{"compound": "MgZnSn2As4", "space_group": "I-4", "system": "under biaxial strain of +2% in the (100) plane", "method": "LC-ωPBE", "calculated energy band gap [eV]": 5.23}
{"compound": "AlIn3N4", "space_group": "P-43m", "method": "HISS", "calculated energy band gap [eV]": 2.36}
{"compound": "Al4PAs3", "space_group": "I-42m", "method": "r²SCAN+D3(BJ)", "calculated energy band gap [eV]": 1.72}
{"compound": "CsCdZn3As3", "space_group": "Pmm2", "method": "r²SCAN0", "calculated energy band gap [eV]": 1.69}
{"compound": "Ba2CaSnTe4", "space_group": "P2/m", "method": "AM05", "calculated energy band gap [eV]": 1.45}
{"compound": "Ga2S2Se", "space_group": "Imm2", "method": "HISS", "calculated energy band gap [eV]": 2.11}
{"compound": "Ti4Ga3Hg", "space_group": "I4/mmm", "method": "PBEsol", "calculated energy band gap [eV]": 0.00}
{"compound": "Ni2Cd3", "space_group": "P-3m1", "method": "PBEsol+DMFT", "calculated energy band gap [eV]": 0.00}
{"compound": "MgIn2SnS4", "space_group": "I-42m", "method": "r²SCAN", "calculated energy band gap [eV]": 0.40}
{"compound": "Ti3NbMoSi3", "space_group": "P4mm", "system": "using the Ti3NbMoAl3 cell parameters", "method": "r²SCAN", "calculated energy band gap [eV]": 0.00}
{"compound": "Pb2Hg3Te5", "space_group": "I-4m2", "method": "PBEsol", "calculated energy band gap [eV]": 0.29}
{"compound": "CdZnSn2Bi4", "space_group": "I-4", "system": "P = 4.5 GPa", "method": "HSE06", "calculated energy band gap [eV]": 0.00}
{"compound": "B8 magnesium telluride", "system": "under biaxial strain of +1.5% in the (0001) plane", "method": "GW (G0W0@r²SCAN)", "calculated energy band gap [eV]": 1.79, "expt.": "unstrained MgTe (F-43m): band gap = 3.67 eV (2 K)"}
{"compound": "Cs2WO2S2", "space_group": "C2/c", "system": "under biaxial strain of -0.75% in the (001) plane", "method": "HSE06", "calculated energy band gap [eV]": 3.66}
{"compound": "Mn2CoSn", "space_group": "F-43m", "method": "SCAN", "calculated energy band gap [eV]": 0.00}
{"compound": "V3Cr", "space_group": "Fm-3m", "method": "M06-SX", "calculated energy band gap [eV]": 0.00}
{"compound": "AgCuCdGeSe2S2", "space_group": "C2", "method": "HSE06", "calculated energy band gap [eV]": 1.13}
{"compound": "Sc3IrRuTl", "space_group": "I4/mmm", "method": "HISS", "calculated energy band gap [eV]": 0.00}
{"compound": "magnesium silicon nitride", "space_group": "P3m1", "system": "using the MgGeN2 cell parameters", "method": "rMS-RPBEl", "calculated energy band gap [eV]": 1.23, "expt.": "unstrained MgSiN2 (Pna21): band gap = 5.6 eV (X-ray emission and absorption)"}
{"compound": "CdSn2O5", "space_group": "Cmcm", "system": "on the lattice of ZnSn2O5", "method": "LDA", "calculated energy band gap [eV]": 0.74}
{"compound": "MgHgZn2S4", "space_group": "R3m", "method": "r²SCAN-L", "calculated energy band gap [eV]": 1.23}
{"compound": "MgHg3ZnTe5", "space_group": "R3m", "system": "P = 1.5 GPa", "method": "MS0", "calculated energy band gap [eV]": 0.00}
{"compound": "AgAl3As2Se2", "space_group": "P-4m2", "method": "PBEsol", "calculated energy band gap [eV]": 1.00}
{"compound": "caesium tetrachloropalladate(II)", "space_group": "P4/mmm", "method": "HSE06", "calculated energy band gap [eV]": 3.42}
{"compound": "Co2PtPdSi2", "space_group": "P4mm", "system": "uniaxial [110] strain of +1.5%", "method": "HSE06", "calculated energy band gap [eV]": 0.00}
{"compound": "Mg5CdO6", "space_group": "P-3m1", "system": "on the lattice of Mg5ZnO6", "method": "mTASK", "calculated energy band gap [eV]": 4.37}
{"compound": "pyrite-type MgSe2", "space_group": "Pa-3", "method": "HSE06", "calculated energy band gap [eV]": 2.66}
{"compound": "NaLaTe2", "space_group": "R-3m", "method": "r²SCAN+D3(BJ)", "calculated energy band gap [eV]": 1.78}
{"compound": "Au", "space_group": "Im-3m", "method": "HSE12s", "calculated energy band gap [eV]": 0.00, "expt.": "Au (Fm-3m): band gap = 0 eV (a metal, no gap)"}
{"compound": "KLaGe2O6", "space_group": "Imm2", "method": "r²SCAN", "calculated energy band gap [eV]": 1.09}
{"compound": "Y2CuTe", "space_group": "R3m", "system": "on the lattice of Y2PdTe", "method": "HSE06", "calculated energy band gap [eV]": 0.00}
{"compound": "TiTaC2", "space_group": "P4mm", "method": "PBEsol", "calculated energy band gap [eV]": 0.00}